Calculated properties

| Crystal | Symmetry | Case | observed | Theory | Remark | Theoretical electronic band gap [eV] |
|---|---|---|---|---|---|---|
| W2Se3Te | P2/m | - | - | r2SCAN+D3(BJ) | - | 0.96 |
| Mn2AlSi | P4/mmm | (110) surface, 4.1 Å film | - | HSE06 | - | 0.00 |
| Mg3YCu3 | P63/m | (0001) surface, 8.7 Å film | - | HISS | - | 0.00 |
| Ba4AsBr5 | Immm | (100) surface, 7.3 Å film | - | r2SCAN+rVV10 | - | 0.00 |
| SnPtO4 | I4_1md | - | - | HISS+SOC | - | 3.76 |
| Pd3Ge4 | R-3m | (11-20) face, 5.9 Å thick | - | HSE06 | - | 0.00 |
| Ta2WVS8 | Pmm2 | - | - | PBEsol+DMFT | - | 0.00 |
| LaRhNiSnSb | P4/nmm | (100) face, 6.6 Å thick | - | r2SCAN | - | 0.00 |
| ZrTi2Te6 | P-31m | ultrathin sheet, 2L | - | LDA | - | 0.00 |
| AlSiTe | R-3m | ultrathin sheet, 2L | - | HSE06 | - | 1.82 |
| SrZnO2 | Pnma | (100) face, 5.8 Å thick | SrZnO2 (Pnma): band gap = 3.95 eV (nanostructure, optical absorption edge) | BEEF-vdW | doubtful: the cells may differ in a second way, such as a distortion that only some of them made, so their differences needn't come from the stated change | 1.42 |
| Pd6SnTe2 | P-62m | (10-10) face, 12.9 Å thick | - | HSE06 | - | 0.00 |